compound; space group; system; functional; remark; result; expt.
intermetallic HfTi2Fe; P4/mmm; (110)-oriented surface, thickness t = 8.4 Å; DFT (LDA); doubtful; surface energy σ 2.01 J m⁻²; -
sodium ytterbium sulfide NaYbS2; R-3m; (11-20)-oriented surface, thickness t = 5.9 Å; HSEsol; 4f levels left out; calculated band-gap energy 2.74 eV; bulk NaYbS2 (R-3m): band gap = 2.7 eV (optical absorption)
intermetallic Co5Ni; P2/m; (001)-oriented surface, thickness t = 18.0 Å; DFT (LDA); doubtful: it includes the strain energy of another functional's geometry; surface energy σ 2.82 J m⁻²; -
aluminum nitride; -; (10-10)-oriented surface, thickness t = 10.8 Å; PBE+D3; doubtful: it includes the strain energy of another functional's geometry; surface energy σ 2.70 J m⁻²; -
rhombohedral bismuth ferrite; R3c; Cd_Fe, sublattice concentration 1/6; vdW-DF2; doubtful: it includes the strain energy of another functional's geometry; energy of substitution 1.63 eV; -
intermetallic IrAl; P3m1; Cd_Al (site 2 of 4), 1-in-16 doping, with -3% equibiaxial strain parallel to (0001); DFT-PBEsol; doubtful: it includes the strain energy of another functional's geometry; energy of substitution 2.15 eV; -
platinum nickel silicide PtNiSi2; Pmc21; (010)-oriented surface, thickness t = 11.5 Å; DFT (LDA); -; "mean nearest-neighbour (NN) spacing 2.298 Å; distance between the top and bottom atomic planes of the slab 10.18 Å; shortest interatomic distance 2.246 Å"; -
cesium fluorosilicate; Fm-3m; (110)-oriented surface, thickness t = 9.4 Å; HSE06@PBE; -; calculated band-gap energy 8.41 eV; -